{"compound": "NiPdRuSi6", "space_group": "P3m1, trigonal", "method": "DFT (PBE)", "remark": "doubtful: it includes the strain energy of another functional's geometry", "E_f [eV per atom]": -0.25}
{"compound": "Ge2Sc2STe4", "space_group": "Cm", "method": "SevenNet-l3i5 (machine-learned potential)", "E_f [eV per atom]": -0.73}
{"compound": "Ga4AlN5", "space_group": "I-4", "method": "WC", "remark": "doubtful: it includes the strain energy of another functional's geometry", "E_f [eV per atom]": -0.68}
{"compound": "ScPbPI2", "space_group": "P-6m2", "method": "rVV10", "E_f [eV per atom]": -0.68}
{"compound": "Sn2CuAg5", "space_group": "Pmm2, orthorhombic", "method": "r2SCAN meta-GGA", "remark": "doubtful: it includes the strain energy of another functional's geometry", "E_f [eV per atom]": 0.07}
{"compound": "HgCdBr4", "space_group": "P-4m2, tetragonal", "method": "PBEsol+D3(BJ)", "E_f [eV per atom]": -0.86}
{"compound": "VAlC2", "space_group": "R3m, rhombohedral", "method": "PET-OMat-S (machine-learned potential)", "E_f [eV per atom]": 0.14}
{"compound": "Pb2SSe", "space_group": "R-3m, rhombohedral", "method": "DFT (PBE)", "E_f [eV per atom]": -0.55}
{"compound": "WC-type TaC", "method": "PET-MAD-S 1.6 (machine-learned potential)", "E_f [eV per atom]": -0.29, "experimental value": "TaC (Fm-3m): formation enthalpy = -144.1 kJ/mol (298 K)"}
{"compound": "NiSi", "space_group": "Fm-3m, cubic", "method": "DFT (PBE)", "E_f [eV per atom]": 0.02, "experimental value": "NiSi (Pnma): formation enthalpy = -21.41 kcal/mol (298 K)"}
{"compound": "Cd2AsCl", "space_group": "R-3m, rhombohedral", "method": "DFT-LDA", "E_f [eV per atom]": -0.39}
{"compound": "SnCu2PAs", "space_group": "P4mm, tetragonal", "method": "DFT (PBE)", "E_f [eV per atom]": 0.08}
{"compound": "InYN2", "space_group": "R-3m, rhombohedral", "method": "r2SCAN meta-GGA", "remark": "doubtful: it includes the strain energy of another functional's geometry", "E_f [eV per atom]": -0.96}
{"compound": "W4C3", "space_group": "R-3m, rhombohedral", "method": "DFT (PBE)", "remark": "doubtful: it includes the strain energy of another functional's geometry", "E_f [eV per atom]": 0.14}
{"compound": "Co2HfPt2", "space_group": "I4/mmm", "method": "DFT (PBEsol)", "E_f [eV per atom]": -0.34}
{"compound": "CaCu5-type Cu5Y", "space_group": "P6/mmm, hexagonal", "method": "DFT (PBEsol)", "E_f [eV per atom]": -0.19}
{"compound": "Ta2O5", "space_group": "Cmmm, orthorhombic", "method": "DFT (PBE)", "E_f [eV per atom]": -2.84, "experimental value": "Ta2O5 (phase not stated): formation enthalpy = -489 kcal/mol, or -3.029 eV/atom (298 K)"}
{"compound": "ZrCdF6", "space_group": "R-3m, rhombohedral", "method": "DFT (PBEsol)", "E_f [eV per atom]": -2.68}
{"compound": "HfZr2TiO8", "space_group": "P-42m", "method": "DFT (PBE)", "E_f [eV per atom]": -3.35}
{"compound": "Pt4SiSn3", "space_group": "Pm, monoclinic", "method": "TPSS", "remark": "doubtful: it includes the strain energy of another functional's geometry", "E_f [eV per atom]": -0.53}
{"compound": "VTaTi2C4", "space_group": "C2/m, monoclinic", "method": "SevenNet-l3i5 (machine-learned potential)", "E_f [eV per atom]": -0.75}
{"compound": "AuScSSe", "space_group": "R3m", "method": "DFT (PBE)", "E_f [eV per atom]": -0.87}
{"compound": "Ti3NbSi3Ge", "space_group": "Pm, monoclinic", "method": "DFT (PBEsol)", "E_f [eV per atom]": -0.54}
{"compound": "TiMgO3", "space_group": "Imma, orthorhombic", "method": "DFT (PBEsol)", "E_f [eV per atom]": -2.91, "experimental value": "TiMgO3 (R-3): formation enthalpy = -1570 kJ/mol (298 K, Kubaschewski's thermochemical tables)"}